Calculated properties

cristobalite-type AlPO4 (I-4)
functional: PBE0@PBE
calculated lowest direct bandgap: 8.239 eV

OSn (No. 31), pressure: 1 GPa
functional: SCAN
calculated lowest direct bandgap: 2.221 eV
experimental value: OSn (P4/nmm) at ambient pressure: smallest direct gap = 2.27 eV

LaScO3 (P3m1)
functional: HSEsol
calculated lowest direct bandgap: 5.200 eV
experimental value: LaScO3 (Pnma): band gap = 6.0 eV (onset of optical conductivity)

Au2SO4, sheet
functional: HSE03
calculated lowest direct bandgap: 3.286 eV